copper(II) sulfide (CuS) (#160) by DFT (PBEsol) → V/N 16.3 A^3/atom [lab value: CuS (P63/mmc): volume 16.97 Å³/atom (diffraction)]
β-CsBiS2 (P21/c) by r²SCAN+rVV10 → V/N 33.2 A^3/atom
LiSrN (#131) by r²SCAN+rVV10 → V/N 17.9 A^3/atom
pilsenite (Bi4Te3) by rev-vdW-DF2 → V/N 34.7 A^3/atom [lab value: volume 34.22 Å³/atom (diffraction)]
HfTcRuSb (#129) by r²SCAN+rVV10 → V/N 16.4 A^3/atom
YRu2 (Fd-3m) by DFT (r2SCAN) → V/N 17.7 A^3/atom
Sc2Zr5Cd9 (P4/mmm) by DFT (r2SCAN) → V/N 21.5 A^3/atom
Cu4TiTe4 (#215) by r²SCAN+rVV10 → V/N 23.4 A^3/atom
Si2O(PO4)2 (#2) by DFT (r2SCAN) → V/N 10.8 A^3/atom
Ho2Ag4InAl (#123) by DFT (r2SCAN) → V/N 20.0 A^3/atom
LuCo2Be3 (P6/mmm) by DFT (r2SCAN) → V/N 11.6 A^3/atom
AgGaSiSe4 (I-4) by DFT (r2SCAN) → V/N 25.5 A^3/atom
NaAlSiTe4 (#23) by r²SCAN+rVV10 → V/N 32.6 A^3/atom
LiTbPt2 (#225) by DFT (PBEsol) → V/N 17.5 A^3/atom
SrPd2Al2 (I4/mmm) by DFT (r2SCAN) → V/N 20.6 A^3/atom
MgNi2Be (#123) by DFT (r2SCAN) → V/N 11.1 A^3/atom